crystal	space group	system	method	remark	result	measured
Be$_{2}$KBO$_{3}$F$_{2}$	R32	Ra atom occupying a K lattice site, 1-in-4 replacement	rSCAN	-	calculated largest energy gap near the Fermi level 6.335 eV; calculated energy gap between occupied and unoccupied states 0.000 eV	undoped Be2KBO3F2 (R32): optical gap 9.7 eV (7 K, lowest)
GaAu$_{2}$Y$_{3}$Mg$_{3}$	P$\bar{6}$2m	-	r2SCAN	doubtful	N(E) within ~0.2 eV of E$_{F}$ 0.577 states/eV per atom	-
Sn$_{2}$BaGe	I$\bar{4}$2m	-	PBEsol+D3(BJ)	-	N(E) within ~0.4 eV of E$_{F}$ 0.492 states/eV per atom	-
ordered HfTa$_{0.5}$Nb$_{0.5}$O$_{4}$(010) slab	Cmm2	film 10.2 angstroms in thickness	r2SCAN	doubtful: a label or description may not fit the structure that was computed	N(E) within ~0.2 eV of E$_{F}$ 0.433 states/eV per atom	-
NiCdC$_{2}$O$_{6}$	R$\bar{3}$	neutral Cd vacancy, 40-site supercell	HSE06	-	calculated largest energy gap near the Fermi level 3.595 eV; calculated energy gap between occupied and unoccupied states 0.028 eV; net spin magnetization integrated over the cell 6 Bohr magnetons; largest single-site spin moment (m$_{max}$) 1.759 Bohr magnetons	-
Cu$_{4}$ZrLi	F$\bar{4}$3m	-	rSCAN	-	N(E) within ~0.4 eV of E$_{F}$ 0.511 states/eV per atom	-
LaSbO4	C2/c	(001) surface, 10.2 Å film	r2SCAN	-	ionisation energy 5.85 eV	-
CuSiO3	Pmma	Ti substituting for Si, 25% Ti	HSE06+D3	not the ground state	a-axis lattice constant 8.671 angstrom; b-axis length 2.894 angstrom; cell length c 4.734 angstrom; average nearest-neighbor distance at the 4-coordinate dopant site 1.796 angstrom; per-atom volume change ΔV/V$_{0}$ 1.448 %	-
Nb$_{2}$PdS$_{6}$	C2/m	Bi atom occupying a S lattice site (site 2 of 3), 1-in-18 replacement	mBEEF	doubtful: it includes the strain energy of another functional's geometry	substitution energy 1.89 eV	-
Nb$_{2}$Cu$_{3}$O$_{8}$	P$\bar{1}$	Rh atom occupying a Nb lattice site, 1-in-4 replacement	PBEsol+U	not the ground state	net spin magnetization integrated over the cell 4 Bohr magnetons; largest single-site spin moment (m$_{max}$) 0.671 Bohr magnetons	-
PdRhSc$_{2}$	P4/mmm	-	r2SCAN	-	V/N 17.2 Å³/atom	-
Bi2O2ClBr	P4mm	Pb substituting for Bi (site 2 of 2), 1 in 8	r2SCAN+D3(BJ)	-	substitution energy 1.23 eV	-